an Al4As3Sb(0 1 0) slab (Cm, No. 8) (d_slab = 4.1 Å) was studied in MACE-MPA-0+D3(BJ) (machine-learned potential), where its surface energy equals 0.8 J/m2.
Within DFT-LDA, a nanosheet of Ge2SSe (Pmc21, No. 26) (thickness of 2 layers) (remark: doubtful) is found to have an electron affinity of 3.9 eV.
a PtGe2(0 1 0) slab (Pnnm, No. 58) (d_slab = 15.7 Å) was studied in rSCAN, where its work function equals 4.7 eV.
A neutral Au monovacancy (V_Au) in Cs4Au6S5 (P31m, No. 157) (30-atom host supercell, chemical potentials taken from the elemental phases) was studied in PBE+D4 (remark: doubtful: it includes the strain energy of another functional's geometry), where its defect formation energy equals 0.9 eV.
When ZrTiO4 (orthorhombic alpha-PbO2 type, disordered, Pbcn) is measured, the formation enthalpy is -2015 kJ/mol (powder, 298 K, oxide-melt solution calorimetry with tabulated oxide enthalpies). ZrTiO4 (Pmn21, No. 31) was studied in DFT (PBEsol), where its energy of formation equals -3.2 eV/atom.
a PbCdTe2(11-20) slab (R-3m, No. 166) (d_slab = 4.4 Å) was studied in WC, where its electron affinity equals 3.9 eV.
Within r2SCAN meta-GGA, Te substituting for Sb (Te_Sb) in Hf4CoIr3Sb4 (P-43m, No. 215) (substitution level 1/8) is found to have a substitution energy of 1.4 eV.
In10Sb3PAs6 (P1) was studied in DFT (PBEsol), where its mean distance from Sb to its 4 nearest neighbours equals 2.799 Å.
A nanosheet of Janus PtSSe (thickness of 4 layers) was studied in DFT-LDA (remark: doubtful), where its work function equals 5.8 eV.
Within DFT (PBE), the (010) surface of Mg3Cd2O5 (Immm) (6.7 Å film) is found to have an electron affinity of 3.4 eV.
The (1 0 1) face of tetrataenite (NiFe) (d_slab = 12.3 Å) was studied in DFT (PBE), where its work function equals 4.9 eV.
Within PBE+D3(BJ), P substituting for S (P_S) (site 1 of 3) in W2S3Se (P3m1, No. 156) (doped with 16.7% phosphorus) (remark: doubtful) is found to have a net spin moment of the cell of 0.148 μB and a largest spin moment on one atom of 0.075 μB.
Cd substituting for Mg (Cd_Mg) in Mg4SnSiO8 (F-43m, No. 216) (substitution level 1/8) was studied in DFT (PBE), where its substitution energy equals 4.1 eV.
Within DFT-LDA, a neutral interstitial H atom (H_i) in rock-salt BaTe (32 atoms per supercell) is found to have a net spin moment of the cell of 1 μB.
a double perovskite Ba2CaOsO6(1 1 0) slab (d_slab = 6.0 Å) was studied in DFT (PBE), where its mean distance to the nearest neighbour equals 2.120 Å, its distance between the film's outermost nuclei equals 5.070 Å and its shortest distance between two atoms equals 1.813 Å.
Within DFT (PBE), a sheet of CdCl2-type CoCl2 (R-3m) (4 layers) is found to have a net moment of 1.0 μB/atom.
Within r2SCAN meta-GGA, Ga2AlAs3 (Cmc21, No. 36) is found to have a mean electron mass of 0.18 m_e.
Within BLYP, a Ni2GeSi(0 1 0) slab (Pmc21, No. 26) (d_slab = 16.9 Å) is found to have a work function of 4.1 eV.
Within HSE06@PBE, a zinc-blende SiGe(1 1 0) slab (7.9 Å thick hydrogen-passivated film) is found to have an electron affinity of 3.0 eV.
Within DFT (PBEsol), a CdHgSeTe(11-20) slab (R3m, No. 160) (d_slab = 8.9 Å) is found to have an ionization energy of 5.3 eV.
Within HSE06@PBE, a LiBGeO4(1 0 0) slab (I-4, No. 82) (d_slab = 4.6 Å) is found to have a calculated smallest direct gap of 5.610 eV.
Within PET-OMat-S (machine-learned potential), the (100) surface of Pb2SSe (Pmmn) (4.3 Å film) is found to have a surface energy of 0.2 J/m2.
Within DFT (PBE), the (100) surface of TaAs (I41md) (3.4 Å film) is found to have an electron affinity of 4.8 eV.
The (010) surface of TiGeSi (P21/c) (4.9 Å film) was studied in DFT (PBEsol), where its surface energy equals 1.9 J/m2.
A thin (100)-oriented layer of Pt2NiTe3 (slab thickness of about 8 Å, indexed in the ordered cell, Te atoms nearest the surface replaced with S) was studied in DFT (PBE), where its work function equals 4.9 eV.
In substituting for Cd (next to 1 S and 3 Se) in HgCd2S2Se (P3m1) (1 in 8) was studied in LAK, where its calculated widest gap near the Fermi level equals 0.875 eV and its calculated gap between filled and empty levels equals 0.000 eV.
O substituting for N (next to 3 Ge) in Ge3Si3N8 (P-6) (6.25% O) was studied in DFT (PBEsol) (remark: doubtful), where its net spin moment of the cell equals 0.333 μB and its largest spin moment on one atom equals 0.020 μB.
In the lab, TiB (Pnma) shows a formation enthalpy of -160 kJ/mol (298 K). Within SevenNet-l3i5 (machine-learned potential), FeB-type TiB is found to have an energy of formation of -0.9 eV/atom.
Within r2SCAN+rVV10, C substituting for N (C_N) (site 1 of 2) in beta-Si3N4 (substitution level 1/24) (remark: doubtful: it includes the strain energy of another functional's geometry) is found to have a substitution energy of 3.7 eV.
In the lab, PrAlO3 (R-3c) shows a = 5.35, c = 13.047 Å (diffraction). Within DFT (PBE), rhombohedral PrAlO3 is found to have a density of 6.618 g/cm³, a mean distance to the nearest neighbour of 2.012 Å, a lattice constant a of 5.366 Å, a lattice constant c of 13.03 Å and a mean distance from Al to its 6 nearest neighbours of 1.910 Å.
a Ta2N(10-10) slab (P-3m1, No. 164) (d_slab = 8.1 Å) was studied in DFT-LDA, where its work function equals 4.2 eV.
In experiments on Ag (Fm-3m), the mean surface energy is 1.14 J/m². Within EAM (force field), a hcp Ag(0001) slab (d_slab = 4.7 Å) is found to have a surface energy of 0.6 J/m2.